Formula  Symmetry  Case  Functional  Remark  Result  observed
RuPt2NiGe4  Pm  -  DFT (PBEsol)  -  shortest Ru nearest-neighbour distance 2.475 Å; distance from ruthenium to the furthest atom in its first coordination sphere 3.006 Å  -
ordered Ge$_{0.25}$Si$_{0.75}$  P$\bar{4}$m2  -  r2SCAN meta-GGA  without LO-TO splitting  maximum zone-center phonon frequency (no LO-TO splitting) 494 1/cm  Ge0.25Si0.75 (diamond-type random alloy, Fd-3m): highest zone-centre phonon 502 cm⁻¹ (film, 300 K, Raman scattering)
ordered Mg$_{0.5}$Hg$_{0.5}$F$_{2}$  Cmmm  -  SevenNet-l3i5 (machine-learned potential)  -  lowest optical phonon frequency at Γ (imaginary shown as negative) 33.06 1/cm  -
As$_{2}$BiMg$_{6}$Sb  Ama2  -  SevenNet-l3i5 (machine-learned potential)  -  volume per atom 27.5 Å^3/atom  -
Ba$_{2}$Ni$_{3}$O$_{7}$Sc  Pmmm  pressurized to 8 GPa  PET-OMat-S (machine-learned potential)  -  volume per atom 12.4 Å^3/atom  -
ordered Ti$_{0.5}$Hf$_{0.5}$Se$_{2}$  P$\bar{6}$m2  -  PBE+D3(BJ)  doubtful  electronic DOS in a window of about ±0.2 eV centered on the Fermi energy 0.286 states/eV per atom  -
Te$_{2}$Zr  -  2D slab  PET-OMAD-S (machine-learned potential)  -  lowest optical phonon frequency at Γ (imaginary shown as negative) 99.29 1/cm  -
CdCu$_{5}$  P6/mmm  -  r2SCAN meta-GGA  -  electronic DOS in a window of about ±0.2 eV centered on the Fermi energy 0.323 states/eV per atom  -
ordered Al$_{0.5}$In$_{0.5}$N  Cm  (001) plane strained biaxially by +0.75%  r2SCAN meta-GGA  -  harmonic average of the effective mass of holes over crystal directions 0.452 m_e  -
GeS$_{2}$Te$_{2}$W  P3m1  -  rev-vdW-DF2  -  density 7.056 g/cm³; average nearest-neighbor distance 2.660 Å; a-axis length 3.447 Å; cell length c 13.17 Å; average distance from the Ge site to its 12 nearest neighbors 3.153 Å  -
Pt5PdGe2Si  Pm  -  r2SCAN meta-GGA  -  theoretical electronic band gap 0.00 eV  -
BiIO$_{2}$Sr  Cmcm  (010) plane strained biaxially by -0.5%  DFT (PBEsol)  -  strain energy 0.469 meV/atom; ⟨σ$_{∥}$⟩ (tension positive) -0.588 GPa  -
AsGaPd$_{5}$  P4/mmm  +0.5% [110] uniaxial strain  DFT (PBEsol)  -  mean ε$_{trans}$ -0.153 %  -
Fe2PtNi  Pmm2  -  DFT-LDA  doubtful: it includes the strain energy of another functional's geometry  heat of formation -0.04 eV atom⁻¹  -
TaWSSe3  P3m1  +0.75% biaxial strain in the (0001) plane  r²SCAN+rVV10  -  volume per atom 21.1 Å^3/atom  -
beta-GaS  -  (0001) plane strained biaxially by -1%  MACE-MPA-0+D3(BJ) (machine-learned potential)  -  lowest optical phonon frequency at Γ (imaginary shown as negative) 24.66 1/cm  -
MgO  -  pressurized to 5 GPa  r2SCAN meta-GGA  without LO-TO splitting  maximum zone-center phonon frequency (no LO-TO splitting) 426 1/cm  MgO (rocksalt, Fm-3m) at ambient pressure: highest zone-centre phonon 401 cm⁻¹ (powder, IR absorption)
AlN  -  +2.25% shear, axes [0001] and [1$\bar{1}$00]  HSE06 hybrid DFT  -  theoretical electronic band gap 5.68 eV  unstrained AlN (2H, P63mc): band gap 6.2 eV (300 K)
Al$_{2}$As$_{3}$Ga  I$\bar{4}$m2  -  PBEsol+D3  without LO-TO splitting  maximum zone-center phonon frequency (no LO-TO splitting) 391 1/cm  -
GaGe$_{2}$SbTe$_{5}$  P3m1  (0001) plane strained biaxially by -1.6%  rev-vdW-DF2  -  volume per atom 28.0 Å^3/atom  -
Ge$_{2}$HfO$_{8}$Zr  P2  -  MACE-MPA-0 (machine-learned potential)  -  heat of formation -2.62 eV atom⁻¹  -
cubic KNbO$_{3}$  -  (001) plane strained biaxially by +2.25%  PET-OMAD-S (machine-learned potential)  -  lowest optical phonon frequency at Γ (imaginary shown as negative) -280.2 1/cm  -
Ca$_{2}$HfO$_{6}$Sn  Fm$\bar{3}$m  pressurized to 4.5 GPa  optB88-vdW  -  harmonic average of the effective mass of holes over crystal directions 1.201 m_e  -
Pb2AlNbO6  Amm2  -  MACE-MPA-0 (machine-learned potential)  -  K$_{0}$ 110 GPa  -